Simulation summary

DFT (PBEsol) gives CdCoO2 in Pmc21 (spins ferromagnetic) a heat of formation of -0.77 eV atom⁻¹.
PBE+U predicts that monoclinic NiVNb2O8 in Cm has a heat of formation of -2.58 eV atom⁻¹.
rSCAN gives monoclinic Ti4GeSi7 in C2 (+3.6% shear deformation between [001] and [010]) a mean density of states in a window of roughly ±0.4 eV centred on E_F of 0.341 states/eV per atom.
DFT-LDA gives simple cubic Bi in Pm-3m a bulk modulus of 58 GPa. Experimentally, Bi (R-3m) has a bulk modulus of 31 GPa (polycrystal).
DFT (PBE) predicts that RuCo in R-3m (remark: not the ground state) has a mean density of states in a window of roughly ±0.2 eV centred on E_F of 1.381 states/eV per atom, an average Fermi velocity of 4.070 10⁵ m/s, a spin polarisation of the electronic states near the Fermi level of -19.34 % and a largest local magnetic moment (spin contribution) of 1.123 μB.
DFT-LDA predicts that orthorhombic silver(I) selenide in Cmce has a bulk modulus of 82 GPa.
r2SCAN+rVV10 gives tetragonal MnFeCo2 in I-4m2 (cell parameters taken from MnFePt2) a mean density of states in a window of roughly ±0.2 eV centred on E_F of 1.046 states/eV per atom, an average Fermi velocity of 2.425 10⁵ m/s, a spin polarisation of the electronic states near the Fermi level of -44.16 % and a largest local magnetic moment (spin contribution) of 3.682 μB.
r2SCAN+rVV10 predicts that tetragonal lead sulphide in I4/mmm has an isotropic shear modulus μ (Hill approximation) of 33.03 GPa, a Hill Young's modulus E_H of 83.84 GPa, a relative energy (rocksalt phase = 0) of 1.55 meV per atom and a Poisson's ratio ν_H in the Hill approximation of 0.269. In the lab, PbS (Fm-3m) shows a Young's modulus of 70.4 GPa (ultrasonic pulse echo) and a Poisson's ratio of 0.276 (isotropic average of measured elastic constants). In the lab, PbS (galena, Fm-3m) shows a shear modulus of 31.9 GPa (298 K, isotropic average).
LAK gives cubic technetium mononitride in Pm-3m (at p = 3 GPa) a mean density of states in a window of roughly ±0.2 eV centred on E_F of 0.644 states/eV per atom.
HSE06@PBE predicts that monoclinic Ge2SiN4 in Pm (biaxially strained by +1% in the (001) plane) has a computed E_g^dir of 4.290 eV.
revPBE gives elemental silver a Poisson's ratio ν_H in the Hill approximation of 0.361, a v_L (polycrystal) of 3.461 km/s, a shear sound speed (polycrystalline) of 1.615 km/s and a Debye temperature from elastic wave velocities of 204.4 K. Measurements on it find a Poisson's ratio of 0.37 (fcc, annealed), a longitudinal speed of sound of 3600 m/s (typical value), a transverse speed of sound of 1590 m/s (from measured elastic properties) and a Debye temperature of 225 K (bulk).
HSE06 hybrid DFT gives a sheet of MnPO3 (remark: not the ground state) a largest local magnetic moment (spin contribution) of 4.328 μB.
SevenNet-0 (machine-learned potential) gives monoclinic Sn5Ge3O8 in Cm (remark: doubtful: it includes the strain energy of another functional's geometry) a heat of formation of -1.20 eV atom⁻¹.
DFT (PBE) predicts that cubic LuY in Pm-3m has a heat of formation of 0.12 eV atom⁻¹.
PBE+D3(BJ) gives 1T-hafnium diselenide in P-3m1 (at p = 1 GPa) a V/N of 23.5 Å^3/atom.
HSE06@PBE predicts that orthorhombic Sn5GeSi4 in Imm2 (biaxially strained by -1% in the (001) plane) has a computed E_g^dir of 1.339 eV.